La2B2O4SeS (Cm) was studied in r²SCAN (remark: without LO-TO splitting), where its maximum zone-center phonon frequency (no LO-TO splitting) equals 1476 cm⁻¹.
Within MACE-MPA-0 (machine-learned potential), KPN2 (Fd-3m) (remark: without LO-TO splitting) is found to have a maximum zone-center phonon frequency (no LO-TO splitting) of 1227 cm⁻¹.
SrO2 (C2/c) (-1.5% biaxial strain in the (001) plane) was studied in PBEsol (remark: without LO-TO splitting), where its maximum zone-center phonon frequency (no LO-TO splitting) equals 901 cm⁻¹. As measured, unstrained SrO2 (I4/mmm) has a highest zone-centre phonon of 865 cm⁻¹ (powder, Raman).
Cd2SnGeP4 (I-4) (+1.2% biaxial strain in the (100) plane) was studied in HSE06 (remark: without LO-TO splitting), where its maximum zone-center phonon frequency (no LO-TO splitting) equals 369 cm⁻¹.